Calculated properties

Fe3Ge (space group Fm-3m), +2.4% axial strain in the [111] direction / r2SCAN+rVV10 / atomic volume: 11.9 Å3/atom [measured: unstrained Fe3Ge (P63/mmc): volume 12.21 Å³/atom (diffraction)]